formula, symmetry, case, observed, functional, remark, result
Pb2MgS2Se, P-3m1, -, -, r²SCAN, -, ΔEf -0.94 eV atom⁻¹
MnSn2, P4/mmm, -, "MnSn2 (tetragonal, I4/mcm): ordered moment = 2.3 μB (for Mn, neutron diffraction)", v2-sregTM, not the ground state, N(E) within ~0.2 eV of EF 0.678 states/eV per atom; mean Fermi speed 5.519 10⁵ m/s; spin polarisation of the electronic states near the Fermi level -32.34 %; largest local spin magnetic moment μ_spin 3.528 μ_B
AgCu₂AsTe₄, No. 121, -, -, GGA-PBEsol, -, second-order elastic constant C33 68.66 GPa; second-order elastic constant C44 23.51 GPa; Poisson's ratio νH in the Hill approximation 0.359; polycrystalline longitudinal elastic wave velocity vl 3.581 km s⁻¹; transverse elastic wave velocity in the polycrystal 1.681 km s⁻¹; elastic Debye temperature θD 187.3 K
FrMgI3, P63/mmc, -, -, r²SCAN, -, atomic volume 42.8 A^3/atom
KMgAuSe₂, No. 13, -, -, SevenNet-l3i5 (machine-learned potential), -, atomic volume 28.9 A^3/atom
AgGaTe2, I-42d, -, "band gap = 1.32 eV (chalcopyrite, 300 K)", HLE17, -, theoretical minimum direct energy gap 0.818 eV
Al₃As₂Sb, No. 156, -, -, r²SCAN, -, theoretical bandgap energy 1.05 eV
LuBS₃, No. 12, -, -, r²SCAN, doubtful: two programs disagree under PBEsol, electron band mass 0.91 m_0
ordered Ga₀.₅Al₀.₅As₀.₇₅Sb₀.₂₅, No. 35, -, -, GFN1-xTB (tight binding), -, atomic volume 23.9 A^3/atom
YbNi₄Cd, No. 216, -, -, GGA-PBEsol, -, min. optical phonon freq. at Γ (imag. as negative) 127.9 cm-1
In₇N₃As₃Sb, No. 44, -0.8% axial strain in the [001] direction, -, PET-OMAD-S (machine-learned potential), -, min. optical phonon freq. at Γ (imag. as negative) 28.97 cm-1
K2TlTaSe4, I-42m, -3.6% biaxial strain in the (001) plane, -, r²SCAN, without LO-TO splitting, ω_max(Γ) 273 cm-1
NaLi2YP2, P-3m1, -, -, DD-RSH-CAM, -, theoretical bandgap energy 1.15 eV
Sc₄HfCu, No. 123, cell parameters taken from Sc₄HfAg, -, r²SCAN, -, c-axis resistivity–mean free path product 30.02 10⁻¹⁶ Ω m²
AcInSe₂, No. 166, -, -, GGA-PBEsol, -, atomic volume 32.5 A^3/atom
Sc₆O, No. 162, under 1 GPa pressure, -, MACE-MPA-0 (machine-learned potential), without LO-TO splitting, ω_max(Γ) 384 cm-1
NbNi, No. 123, -, -, AM05, -, "N(E) within ~0.2 eV of EF 0.939 states/eV per atom; mean Fermi speed 4.347 10⁵ m/s; Drude ħω_p (rms average over x, y and z) 6.650 eV; free-carrier plasma energy in the ab plane 6.711 eV; c-axis Drude plasma frequency 6.526 eV; direction-averaged ρλ 6.030 10⁻¹⁶ Ω m²"
SrZn₂Ge₂, No. 164, cell parameters taken from SrSn₂Ge₂, -, GGA-PBEsol, -, "N(E) within ~0.2 eV of EF 0.615 states/eV per atom; Drude ħω_p (rms average over x, y and z) 3.364 eV; free-carrier plasma energy in the ab plane 3.203 eV; c-axis Drude plasma frequency 3.664 eV; direction-averaged ρλ 20.79 10⁻¹⁶ Ω m²; ab-plane ρ × λ 21.11 10⁻¹⁶ Ω m²"
beta-trigermanium tetranitride, -, sheared by +1.2% between the [11̄00] and [112̄0] axes, -, r²SCAN, -, theoretical bandgap energy 2.66 eV
F (elemental fluorine), No. 64, under 2 GPa pressure, -, DFT-LDA, -, min. optical phonon freq. at Γ (imag. as negative) 59.63 cm-1
Bi₃SbSe₆, No. 6, -, -, SCAN+rVV10, -, ΔEf -0.29 eV atom⁻¹
BaNi3Cu2, P6/mmm, -, -, GGA-PBEsol, -, ab-plane ρ × λ 18.32 10⁻¹⁶ Ω m²; Poisson's ratio νH in the Hill approximation 0.308; polycrystalline longitudinal elastic wave velocity vl 4.666 km s⁻¹; transverse elastic wave velocity in the polycrystal 2.457 km s⁻¹; elastic Debye temperature θD 332.5 K
Ba₂CdB₂O₆, No. 12, +2% axial strain in the [010] direction, Ba2CdB2O6 (C2/m): a = 9.63 Å (on the paper's own axes), r²SCAN, -, lattice constant a 9.631 Å; b 5.482 Å; c 6.508 Å; density ρ 5.555 g/cm3; mean nearest-neighbour distance 1.714 Å; shortest bond length from Ba to its first coordination sphere 2.745 Å
Fr2MoCuI6, Fm-3m, -, -, PBEsol+U, not the ground state, largest local spin magnetic moment μ_spin 2.382 μ_B